optB88-vdW run on ZrSb in P213 finished: calculated Eg = 0.00 eV
rev-vdW-DF2 run on monoclinic ZrS3 in P21/m finished: electron band mass = 0.78 m_e
SevenNet-0 (machine-learned potential) run on orthorhombic CaN6 in Fddd, (100) biaxial strain, ε = -3.6% finished: total energy per atom referenced to zero strain = 7.270 meV atom⁻¹, mean in-plane stress σ∥ (positive = tensile) = -2.379 GPa
PBEsol+DMFT run on trigonal VSn3S7Te in P3m1 finished: largest long-lived d-shell local moment in the paramagnetic state = 1.410 μB, instantaneous d-shell moment (maximum over sites) = 2.087 μB, mass enhancement factor = 2.393
rev-vdW-DF2 run on trigonal HfTiVS6 in P3m1 finished: total magnetic moment per atom = 0.11 Bohr magnetons per atom
rMS-RPBEl run on PuIn2 in Fd-3m finished: spin polarization near the Fermi level = 79.85 %, highest spin moment of any atom = 5.560 μB
HSE06 hybrid DFT run on monoclinic SbInO3 in Cm finished: E_f = -1.43 eV/atom
r2SCAN+D3(BJ)-ATM run on triclinic C8H8OS2 in P-1, (001) biaxial strain, ε = +1% finished: volume = 10.5 Å^3/atom; vs experiment: unstrained C8H8OS2 (P-1): volume = 10.56 Å³/atom (123 K, diffraction)
MACE-MPA-0 (machine-learned potential) run on Nb2CrB6 in P6/mmm finished: E_f = -0.56 eV/atom
DFT (PBEsol) run on Hf3V2C3N2 in I4/mmm finished: DOS near EF (about ±0.2 eV) = 0.472 states/eV per atom, modulus of rigidity (Hill average) = 183.3 GPa, Young's modulus (Voigt–Reuss–Hill average) = 448.0 GPa, elastic constant C11 = 536.1 GPa, elastic constant C12 = 194.6 GPa, elastic constant C13 = 111.1 GPa
rev-vdW-DF2 run on FeCl2F6 in R-3, at 3 GPa finished: volume = 13.3 Å^3/atom
r2SCAN meta-GGA run on Cs2ReF6 in P-3m1 finished: highest spin moment of any atom = 2.568 μB
r2SCAN meta-GGA run on monoclinic CoV3P4 in Pm finished: average nearest-neighbor distance at the 6-coordinate Co site = 2.328 angstrom
r2SCAN+rVV10 run on PbSnS2 in Amm2, -0.5% biaxial strain in the (001) plane finished: electron band mass = 0.22 m_e
r2SCAN meta-GGA run on trigonal ZrSnS2Te2 in P-3m1 finished: DOS near EF (about ±0.2 eV) = 0.186 states/eV per atom
rev-vdW-DF2 run on monoclinic HfTa2Te6 in C2/m, at 2 GPa finished: DOS near EF (about ±0.2 eV) = 0.549 states/eV per atom
r2SCAN meta-GGA run on cubic Mg6TiO8 in Fm-3m finished: E_f = -3.09 eV/atom
DFT (PBEsol) run on monoclinic In3GaAsSb3 in Pm finished: volume = 31.4 Å^3/atom
PET-MAD-S 1.6 (machine-learned potential) run on cubic V7AlN2 in Fm-3m finished: E_f = -0.65 eV/atom
SG4 run on hexagonal Hf3Zr3CoSb2 in P-62m (remark: without LO-TO splitting) finished: ω_max(Γ) = 214 cm⁻¹
HSE06+D3 run on alpha-CF4 in C2/c, (001) biaxial strain, ε = +0.5% finished: calculated lowest direct bandgap = 11.84 eV, total energy per atom referenced to zero strain = -0.072 meV atom⁻¹, mean in-plane stress σ∥ (positive = tensile) = 0.085 GPa
DFT (PBEsol) run on tetragonal CaAg6Sn2 in P4/mmm finished: E_f = -0.15 eV/atom
PET-OMat-S (machine-learned potential) run on cubic CaB6 in Pm-3m finished: volume = 10.2 Å^3/atom; vs experiment: volume = 10.21 Å³/atom (diffraction)
r2SCAN meta-GGA run on rhombohedral Sc4IrNi2Zn in R-3m finished: a = 4.541 angstrom, unit cell dimension c = 22.38 angstrom, density = 6.914 g/cc, mean NN distance = 2.750 angstrom, distance from scandium to the closest atom in its first coordination shell = 2.738 angstrom, longest center-to-vertex distance in the Sc coordination polyhedron = 3.289 angstrom